First-principles data

r2SCAN+rVV10 run on Y2AgTe in R-3m finished: net magnetic moment μ = 0.0 Bohr magnetons per atom
r2SCAN+rVV10 run on Ga4GeSb2Te in I-42m finished: average electron effective mass = 0.12 m_e
r2SCAN+rVV10 run on In32P31Si in #215 finished: atomic volume = 26 A^3/atom
RPBE run on NbW4 in #87, slab: large (remark: −2.00 eV on another face) finished: DFT (RPBE) adsorption energy for O* = -1.72 eV
r²SCAN run on (10-12)-oriented Ge3Hf3Ti2 surface in #193 finished: E_vac − E_F = 4.0 eV
r²SCAN run on Si3Y4Zn in #25, phosphorus interstitial defect (P_i) finished: single-atom phosphorus binding energy in the host = 0.63 eV, relaxation volume of one P interstitial = 15.3 Å3, change in total magnetic moment of the cell on adding one P atom = 0.12 μB
r²SCAN run on (321)-oriented Ag2P2Si surface in #122 finished: γ_surf = 0.9 J/m^2
r²SCAN run on (210)-oriented PaTc2Ti surface in #225 finished: E_vac − E_F = 3.5 eV
r²SCAN run on (10-14)-oriented Fe7Ta6 surface in #166 finished: γ_surf = 3.1 J/m^2
r2SCAN+U+rVV10 run on VReOF5·4H2O in P21 finished: density ρ = 3.90 g/cm3, ΔE vs. competing phases = 55 meV/atom
r²SCAN run on (10-14)-oriented CrNi3Sb4 surface in #164 finished: E_vac − E_F = 4.6 eV
r²SCAN run on (301)-oriented Co4Pd5 surface in #139 finished: r2SCAN E_ads(H2O, molecular) = -0.57 eV
r²SCAN run on Zn3O(SO4)2 in P21/m finished: atomic volume = 12 A^3/atom [expt.: volume = 12.29 Å³/atom (diffraction)]
HSE06 run on AlAsGa2Te3 in #8 finished: theoretical smallest valence-to-conduction band separation at the same k-point = 0.75 eV, theoretical band gap in the presence of spin-orbit coupling = 0.65 eV
r²SCAN run on Gd3O12Y5 in #148, face: (0 0 1) finished: A({001})/A_total from the Wulff construction = 25 %
HSE06 run on Al2O6Se in #136 finished: theoretical smallest valence-to-conduction band separation at the same k-point = 3.49 eV
r2SCAN+rVV10 run on Sc5Ge2Te2 in Cmce finished: elongation of the crystal's equilibrium form = 1, flatness of the equilibrium crystal habit = 1.752, percentage of total facet area from the dominant form in the equilibrium morphology = 41 %, weighted surface energy γ̄ (Wulff shape) = 0.96 J/m^2, formation energy of a 5 nm nanoparticle = -0.946 eV per atom, sphericity of the Wulff shape = 0.89
r²SCAN run on (010)-oriented fergusonite LaNbO4 surface in #15 finished: IP = 7.2 eV
r²SCAN run on Ni6TaTi in #187 finished: A({0001})/A_total from the Wulff construction = 11.4 %
G0W0@r2SCAN run on Sr2AlNbO6 in Fm-3m finished: offset of the lowest direct bandgap above the fundamental bandgap in one-shot GW before excitonic corrections = 0.00 eV
r²SCAN run on (3-2-12)-oriented Ca4Mg3 surface in #148 finished: γ_surf = 0.6 J/m^2
r²SCAN run on Ag4Lu in #87, hydrogen interstitial defect (H_i) (remark: in a cell of 10 atoms) finished: single-atom hydrogen binding energy in the host = -0.17 eV, relaxation volume of one H interstitial = 2.7 Å3
the study of a defect (r2SCAN, against HSE06's band edges) run on n = 3 Ruddlesden–Popper O10Sr4Ti3, sodium at the strontium position (NaSr) finished: mid-gap defect formation energy in the most favourable chemical-potential limit = 0.28 eV
RPBE run on (110)-oriented CoV8 surface in #139 finished: DFT (RPBE) adsorption energy for O* = -2.40 eV, CO adsorption energy (RPBE) = -2.23 eV, RPBE adsorption energy of O relative to that of CO = -0.18 eV
HSE06 run on MgS4Sm2 in #227 (remark: 4f levels left out) finished: theoretical E_g = 2.5 eV
RPBE run on SrPdBi2 in P4/nmm, (101) surface finished: DFT (RPBE) adsorption energy for H* = 0.208 eV, CO adsorption energy (RPBE) = -0.52 eV, RPBE adsorption energy of H relative to that of CO = 0.73 eV
r²SCAN run on GaPSr in #62, neutral gallium vacancy (VGa), Ga-rich finished: formation energy E_f = -0.6 eV
PBEsol run on B1 SbSc finished: density ρ = 5.67 g/cm3, ΔE vs. competing phases = -122 meV/atom, DOS at the Fermi level = 0.19 per eV per atom
r2SCAN, from the Fermi surface run on CaIr4Lu in #216 finished: ⟨ħω_p⟩ = 3.63 eV
r2SCAN+rVV10 run on GaMg2N4P in #31 finished: net magnetic moment μ = 0.0 Bohr magnetons per atom
r²SCAN run on AuBa3Ir in #11 finished: density ρ = 7.20 g/cm3, ΔE vs. competing phases = 52 meV/atom, E_coh per atom = 3.75 eV per atom, DOS at the Fermi level = 0.80 per eV per atom
r2SCAN+D4 run on Sc2Ti2O7 in Fd-3m finished: bulk modulus K = 214 GPa